DFT results

ScBiSe3 (P-1, No. 2) by DFT (r2SCAN) → formation energy -1.2 eV/atom
ZrNb3Ru (R3m, No. 160) by MS-PBEl (remark: doubtful: it includes the strain energy of another functional's geometry) → formation energy -0.1 eV/atom
BaIr2Ga5 (Immm) by vdW-DF-cx → formation energy -0.5 eV/atom
NiZnSi6N6 (Fm-3m, No. 225) by vdW-DF2 (remark: doubtful: it includes the strain energy of another functional's geometry) → formation energy 0.9 eV/atom
KSbSeTe (R3m, No. 160) by DFT (r2SCAN) → formation energy -0.7 eV/atom
Fe7Co2Al3 (Cm, No. 8) by DFT (r2SCAN) (remark: doubtful: it includes the strain energy of another functional's geometry) → formation energy -0.2 eV/atom
CuAl2PTe2 (I-4m2) by revTPSS (remark: doubtful: it includes the strain energy of another functional's geometry) → formation energy -0.3 eV/atom
Pb2BiInS5 (Cmc21) by LAK (remark: doubtful: it includes the strain energy of another functional's geometry) → formation energy -0.7 eV/atom
HfZrMoN2 (Cm, No. 8) by AM05 (remark: doubtful: it includes the strain energy of another functional's geometry) → formation energy -1.3 eV/atom
TiMn4Mo (F-43m, No. 216) by DFT (PBEsol) → formation energy -0.2 eV/atom
Pt2Ag (Cmcm, No. 63) by DFT (r2SCAN) → formation energy 0.0 eV/atom
RbAg3F6 (Cmmm, No. 65) by DFT (PBEsol) → formation energy -1.4 eV/atom
TiNbC2 (P4/mmm, No. 123) by r2SCAN+rVV10 → formation energy -0.9 eV/atom
MoSnS4 (Pmmn, No. 59) by DFT (r2SCAN) (remark: doubtful: it includes the strain energy of another functional's geometry) → formation energy -0.4 eV/atom
Sr3NbFe2S9 (P-3m1, No. 164) by DFT (r2SCAN) (remark: doubtful) → formation energy -1.2 eV/atom
Pb5SnSTeSe4 (Cm, No. 8) by MACE-MPA-0 (machine-learned potential) → formation energy -0.5 eV/atom
C10Br8N2 (P21/c) by r2SCAN+rVV10+SOC → formation energy 0.3 eV/atom
Heusler MnCo2Si (Fm-3m, No. 225) by RPA@PBEsol (remark: doubtful: it includes the strain energy of another functional's geometry) → formation energy -0.4 eV/atom [lab value: formation enthalpy = -169.6 kJ/mol, or -0.4394 eV/atom (powder, 298 K, high-temperature direct synthesis calorimetry)]
Ni6InGaN (P4/nmm) by SCAN+rVV10 (remark: doubtful: it includes the strain energy of another functional's geometry) → formation energy -0.2 eV/atom
ScBi3Se2Te4 (Imm2, No. 44) by PET-MAD-S 1.6 (machine-learned potential) → formation energy -0.4 eV/atom
ordered Sn0.4Si0.2Ge0.4 (R3m, No. 160) by revTPSS → formation energy 0.1 eV/atom
PtCoCu2Al6 (P3m1, No. 156) by PET-OMat-S (machine-learned potential) → formation energy -0.5 eV/atom
MgBAsO5 (P3_121, No. 152) by hybrid DFT (HSE06) → formation energy -2.0 eV/atom
NdBi2O4Cl (P4/mmm, No. 123) by MACE-MPA-0 (machine-learned potential) → formation energy -2.2 eV/atom
Ca3PtCu (P21/m) by PET-OMAD-S (machine-learned potential) → formation energy -0.5 eV/atom
PtZrSe3Te (Pm, No. 6) by rev-vdW-DF2 → formation energy -0.8 eV/atom
SrMgSn2Se4 (Cmmm) by PET-OMAD-S (machine-learned potential) → formation energy -1.0 eV/atom
MgSn4N5 (Immm, No. 71) by DFT (PBEsol) → formation energy 0.2 eV/atom
C12H18Cd2Cl4N6Te2 (P-1) by PBEsol+D3(BJ) (remark: doubtful: it includes the strain energy of another functional's geometry) → formation energy -0.2 eV/atom
Ta2CrMo (P4/mmm, No. 123) by hybrid DFT (HSE06) (remark: doubtful: it includes the strain energy of another functional's geometry) → formation energy 0.2 eV/atom
Zn2AlNO2 (Cmc2_1, No. 36) by PBEsol+D3(BJ) → formation energy -1.6 eV/atom
TiIrCoCu (F-43m, No. 216) by RPA@PBEsol (remark: doubtful: it includes the strain energy of another functional's geometry) → formation energy -0.3 eV/atom